titanium dioxide (TiO<sub>2</sub>), slab cut parallel to the (100) plane, about 9 Å thick by HSE → theoretical smallest direct gap 3.910 eV
Al<sub>2</sub>GaPAs<sub>2</sub> (010) surface [Imm2], 6.0 Å film by HSE06@PBE → theoretical smallest direct gap 1.375 eV
copper(I) chloride (CuCl) [P4<sub>2</sub>/ncm], 2D form, 3 layers by PBE+D3(BJ) → theoretical smallest direct gap 2.274 eV [expt.: bulk CuCl (F-43m): band gap 3.4 eV (4 K)]
fluorite CdF2 [Fm-3m], (110) surface, 3.9 Å film by HSE06@PBE → theoretical smallest direct gap 5.300 eV [expt.: bulk CdF2 (Fm-3m): smallest direct gap 8.4 eV]